Simulation summary

[PET-OMAD-S (machine-learned potential)] Li2MoO4 (Fd-3m, cubic): volume = 10.6 Å³ per atom [measured: Li2MoO4 (R-3): volume = 13.49 Å³/atom (150 K, diffraction)]
[PBEsol] SnSi3 (P-4m2, tetragonal), in the GeSi3 lattice: mean distance to the nearest neighbour = 2.336 Å, mean distance from the Sn site to its 4 nearest neighbours = 2.463 Å
[PET-OMAD-S+D3(BJ) (machine-learned potential)] zinc-blende CdTe (F-43m), +1% biaxial strain in the (001) plane: energy relative to the unstrained cell = 0.714 meV/atom, mean in-plane stress, positive in tension = 0.348 GPa
[PBEsol] antifluorite Na2O: Poisson's ratio (Hill average) = 0.229, longitudinal speed of sound in a polycrystal = 6.125 km/s, transverse speed of sound in a polycrystal = 3.630 km/s, elastic Debye temperature = 495.7 K
[CHGNet 0.3.0 (machine-learned potential)] Ti2AlC MAX phase, +3% biaxial strain parallel to (0001), zero out-of-plane strain: energy relative to the unstrained cell = 20.25 meV/atom, mean in-plane stress, positive in tension = 7.087 GPa
[PBEsol] Nb2VB6 (R-3m, rhombohedral): density of states within about 0.4 eV of the Fermi level = 0.409 states/eV per atom, shear modulus (Hill average) = 223.2 GPa, Young's modulus (Hill average) = 536.0 GPa, highest zone-centre vibration of the computed cell = 870.1 cm⁻¹, energy of mixing from NbB2 and VB2 in the P6/mmm structure = 29.16 meV/atom, Poisson's ratio (Hill average) = 0.201
[PBEsol] AlB2-type YB2 (P6/mmm, hexagonal): volume = 11.8 Å³ per atom [measured: volume = 11.98 Å³/atom (diffraction)]
[GFN1-xTB (tight binding)] Cu, uniaxially strained by +3% along [111]: energy relative to the unstrained cell = 1.248 meV/atom, uniaxial stress, positive in tension = 1.461 GPa
[PBEsol] ReC2 (P6_3/mmc, hexagonal), in the ReB2 lattice: density of states within about 0.2 eV of the Fermi level = 0.591 states/eV per atom
[GW (G0W0@PBE)] zincblende AlP, -1% (001) biaxial strain: calculated smallest direct gap = 4.213 eV [measured: unstrained AlP (F-43m): smallest direct gap = 3.62 eV (experimental value from Madelung's handbook)]
[PET-OMat-S+D3(BJ) (machine-learned potential)] GaAlO3 (R3m, rhombohedral), -1% (0001) biaxial strain: volume = 10.4 Å³ per atom
[WC] Ruddlesden-Popper Sr2TiO4 (I4/mmm, tetragonal), -3% (001) biaxial strain: volume = 12.9 Å³ per atom [measured: unstrained Sr2TiO4 (I4/mmm): volume = 13.58 Å³/atom (diffraction)]